First-principles data

MoO₃ (#9) was studied in r2SCAN+rVV10, where its atomic volume equals 15.9 Å^3/atom. Experiment gives MoO3 (Pnma) a volume of 12.68 Å³/atom (diffraction).